Simulation summary

Compound & Symmetry & Method & Bulk modulus B [GPa] & experiment \\
\hline
PdRh$_{3}$La$_{2}$NaGe$_{3}$ & P$\bar{4}$m2, #115 & r²SCAN & 111 & - \\
MnRbO$_{2}$ & P$\bar{1}$, #2 & r²SCAN & 53 & - \\
InSbS2 & P21/m & r2SCAN+rVV10 & 39 & - \\
GaZr$_{6}$C$_{4}$ & Cmcm, #63 & r²SCAN & 175 & - \\
dhcp lanthanum metal & - & r²SCAN & 23 & bulk modulus 24.29 GPa (hexagonal) \\
SnTi$_{35}$ & P$\bar{6}$m2, #187 & r²SCAN & 118 & - \\
AlTa$_{3}$ & Cmcm, #63 & LDA & 198 & - \\
bixbyite diindium trioxide & Ia$\bar{3}$, #206 & r2SCAN+rVV10 & 174 & bulk modulus 194 GPa (powder, XRD equation of state) \\